First-principles data

Task: estimate the r2SCAN result for L1₂-ordered AgPt3 (+0.8% biaxial strain in the (001) plane).
Answer: mean Fermi velocity 4.353 10⁵ m/s, energy relative to the unstrained cell 1.237 meV/atom and mean in-plane stress, positive in tension 1.443 GPa

Q: What does OFR2 give for Au (Fm-3m, cubic) (+3% uniaxial strain along [001])?
A: The resistivity times mean free path, ρλ (in the basal plane) is 8.465 10⁻¹⁶ Ω m², the resistivity times mean free path, ρλ (along c) is 8.339 10⁻¹⁶ Ω m² and the uniaxial stress, positive in tension is 1.326 GPa.

Task: estimate the PBEsol result for SbAu3 (Pmmn).
Answer: volume 19.4 Å³ per atom

Task: estimate the r2SCAN result for Cd3HgS4 (Cmmm, orthorhombic) (remark: without LO-TO splitting).
Answer: highest zone-center phonon 275 cm⁻¹

Task: estimate the LDA result for Mg2O3Zn (Immm, orthorhombic).
Answer: calculated band gap 2.87 eV

Task: estimate the r2SCAN result for AuIn (P63/mmc, hexagonal).
Answer: volume 22.4 Å³ per atom

Task: estimate the r2SCAN result for CdKNaS4Sn (I-4, tetragonal).
Answer: volume 26.8 Å³ per atom

Task: estimate the SG4 result for antiperovskite InNTi3 (+3% uniaxial strain along [001]) (remark: without LO-TO splitting).
Answer: highest zone-center phonon 624 cm⁻¹

Q: What does r2SCAN give for Sr2CuO2Cl (R-3m)?
A: The volume is 21.4 Å³ per atom.
In experiments on Sr2CuO2Cl (P3121), the volume is 21.34 Å³/atom (diffraction).

Q: What does PET-OMAD-S (machine-learned potential) give for Li3YSc2S3Te3 (P31m) (-1.6% biaxial strain in the (10-10) plane)?
A: The energy relative to the unstrained cell is 3.329 meV/atom and the mean in-plane stress, positive in tension is -1.353 GPa.

Task: estimate the r2SCAN result for BaNi (P63/mmc, hexagonal).
Answer: density of states within about 0.2 eV of the Fermi level 0.751 states/eV per atom

Task: estimate the AM05 result for Ca2SiTe4 (I-42m, tetragonal).
Answer: calculated band gap 1.34 eV

Task: estimate the HSE06+D3(BJ) result for Ga2In2Se3Te (R3m, rhombohedral).
Answer: volume 27.0 Å³ per atom

Q: What does PET-OMat-S+D3(BJ) (machine-learned potential) give for Be2SSe (P-4m2, tetragonal) (at 4.5 GPa) (remark: without LO-TO splitting)?
A: The highest zone-center phonon is 670 cm⁻¹.

Task: estimate the PET-OMAD-S+D3(BJ) (machine-learned potential) result for Br3I (P-1, triclinic) (at 1 GPa) (remark: without LO-TO splitting).
Answer: highest zone-center phonon 224 cm⁻¹

Q: What does BEEF-vdW give for α-GeSe (Pnma, orthorhombic)?
A: The calculated smallest direct gap is 1.116 eV.
In the lab, it shows a smallest direct gap of 1.15 eV (single crystal, room-temperature absorption).

Task: estimate the PBEsol result for Cd6SSeTe4 (P3m1, trigonal).
Answer: shear modulus (Hill average) 13.95 GPa, Young's modulus (Hill average) 37.89 GPa, elastic constant C11 63.79 GPa, elastic constant C12 36.59 GPa and elastic constant C13 31.68 GPa

Task: estimate the HSE12 result for Ta2Pd (I4/mcm).
Answer: calculated band gap 0.00 eV

Q: What does PET-OMat-S+D3(BJ) (machine-learned potential) give for GeBiSe3 (R-3)?
A: The elastic constant C44 is 11.44 GPa and the Poisson's ratio (Hill average) is 0.290.

Task: estimate the LDA result for Se2SnZn (R3m, rhombohedral).
Answer: elastic constant C33 40.42 GPa, elastic constant C44 10.83 GPa and Poisson's ratio (Hill average) 0.272

Task: estimate the r²SCAN+D3(BJ)-ATM result for Li2NbO6P (R-3, rhombohedral).
Answer: volume 8.8 Å³ per atom

Task: estimate the r2SCAN result for CsK2TlCl4 (P2/m) (+0.8% biaxial strain in the (001) plane).
Answer: calculated band gap 4.49 eV

Task: estimate the rVV10 result for AgAuN4Te2 (P-1, triclinic).
Answer: bulk modulus 10 GPa

Q: What does r2SCAN give for BaRu2BGe2 (P4/mmm)?
A: The resistivity times mean free path, ρλ (along c) is 37.14 10⁻¹⁶ Ω m².

Task: estimate the CHGNet 0.3.0 (machine-learned potential) result for MgHg4S4Se (R3m) (-0.8% biaxial strain in the (0001) plane).
Answer: lowest optical phonon at the zone centre (negative if imaginary) 16.05 cm⁻¹

Q: What does PBEsol give for Cd2Ge (Fm-3m)?
A: The volume is 22.7 Å³ per atom.

Task: estimate the HSE06 result for AsGaIn3P3 (Pm, monoclinic) (at 4 GPa).
Answer: volume 23.7 Å³ per atom

Task: estimate the GW (G₀W₀@r²SCAN) result for GeS3Sn (R-3, rhombohedral).
Answer: calculated smallest direct gap 0.960 eV
Experiment gives GeS3Sn (P21/c) a band gap of 2.23 eV.

Q: What does HSE06 give for Zr2Pt2GaSb (I-42d) (at 2 GPa)?
A: The volume is 20.3 Å³ per atom.

Q: What does PET-OMAD-S (machine-learned potential) give for EuGe2-type CaSi2?
A: The bulk modulus is 57 GPa.

Q: What does PBEsol give for CdN6 (C2, monoclinic) (remark: without LO-TO splitting)?
A: The highest zone-center phonon is 2172 cm⁻¹.

Task: estimate the PBEsol result for Ge2NiPtTi2 (R3m, rhombohedral) (-1% uniaxial strain along [0001]).
Answer: lowest optical phonon at the zone centre (negative if imaginary) 108.6 cm⁻¹